Calculated properties

Compound & Space group & Case & Method & Remark & Result & measured \\
\hline
MgK2Cl4 & I4/mmm & - & r²SCAN+rVV10, harmonic & - & lowest optical phonon at Γ (negative if imaginary) by r2SCAN 69 cm⁻¹; highest phonon at Γ without the LO shift by r2SCAN 326 cm⁻¹; lowest phonon among the waves that double the cell (negative if imaginary) by r2SCAN -25 cm⁻¹; most imaginary phonon (negative, or 0 if there is none) by r2SCAN -25 cm⁻¹; top of the phonon spectrum by r2SCAN 369 cm⁻¹ & - \\
CaIrO3 & Cmcm & - & DFT-r2SCAN & the magnetic order is undecided & net moment 0.00 μB/atom & saturation moment per atom = 0.008 μB (polycrystal, 5 K, SQUID magnetometry) \\
CuPt4RhFe2(103) surface & P4mm & - & DFT-r2SCAN & - & surface energy 1.96 J/m2 & - \\
Ba2MgUO6 & Fm-3m & - & a search for surface states (r²SCAN) & may differ on a face or cut of like energy & calculated reach of empty surface states into the gap 0.01 eV; calculated reach of filled surface states into the gap 0.79 eV; calculated part of the gap that surface states fill 0.80 eV & - \\
SnHgAg2Te2S2 & C2 & v(Ag)^0 center, at the Ag-rich extreme & r²SCAN+rVV10 & - & defect formation energy 0.53 eV & - \\
MnTa2(105) surface & I4/mmm & spin polarization neglected & DFT-r2SCAN & - & work function 4.29 eV & - \\
HgAgBr3 & Cmc21 & - & optB86b-vdW & - & net moment 0.00 μB/atom & - \\
silver sulfide & Cmcm & - & r²SCAN+rVV10 & - & net moment 0.00 μB/atom & - \\
ordered In0.75Al0.25As & P-43m & Cu(i) center & a hydrogen-like model (on r²SCAN+rVV10's band mass) & a hydrogen-like estimate & defect's donor level, below the conduction-band bottom 0.01 eV; defect's deepest level, from the nearer band edge 0.01 eV & - \\
CsYMo2O8 & P2/c & (100) surface & DFT-r2SCAN & - & surface energy 0.20 J/m2 & - \\
La2IrCu3 & Fmmm & (102) surface & DFT-r2SCAN & - & surface energy 0.95 J/m2 & - \\
Ca8NiPt7F48 & R-3 & - & DFT-r2SCAN & - & bulk modulus 20 GPa & - \\